compound  space group  experiment  functional  result
tetragonal Y3CuAl2  P4/mmm, tetragonal  -  r2SCAN  plasma frequency 3.40 eV; rms Fermi velocity 4.08 ×10⁵ m/s; resistivity times mean free path 19.5 ×10⁻¹⁶ Ω m²; lowest plasma frequency 3.31 eV; highest plasma frequency 3.58 eV; resistivity times mean free path along best axis 17.5 ×10⁻¹⁶ Ω m²
La12Fe6Ga  Im-3  -  r2SCAN  electrons outside the atoms per formula unit 0.34
trigonal LiPbSmCl6  P-31c, trigonal  -  r²SCAN+rVV10  field gradient Vzz (Cl) 5.69 ×10²¹ V/m²; field gradient's asymmetry (Cl) 0.74; quadrupole coupling size (Cl) 11.2 MHz; highest NQR line (Cl) 6.12 MHz
cubic W2Ni21B6  Fm-3m, cubic  -  r2SCAN  field gradient Vzz (W) 0.00 ×10²¹ V/m²; field gradient Vzz (B) 0.31 ×10²¹ V/m²; field gradient's asymmetry (B) 0.00; quadrupole coupling size (B) 0.302 MHz; highest NQR line (B) 0.151 MHz
monoclinic Y6BiAs2P3  C2/m, monoclinic  -  r2SCAN  interband ε2 (0.5 eV) 4.9; interband ε2 (0.75 eV) 2.7; interband ε2 (1 eV) 7.2; interband ε2 (1.25 eV) 11; interband ε2 (1.5 eV) 12; interband ε2 (2 eV) 9.7
α-zirconium diantimonide  -  -  r2SCAN  states at Fermi level with spin-orbit coupling 0.17 per eV per atom
rhombohedral K2Sn2O3  -  volume 21.28 Å³/atom (diffraction)  r2SCAN  volume 21.3 Å³/atom
PbTiO3  R-3  PbTiO3 (P4mm): density 7.9 g/cm³ (single crystal); PbTiO3 (macedonite, P4mm): formation enthalpy -1198.7 kJ/mol (298.15 K)  r2SCAN  energy above hull 20 meV/atom; cohesive energy 5.73 eV/atom; density 6.15 g/cm³; formation energy with spin-orbit coupling -2.473 eV/atom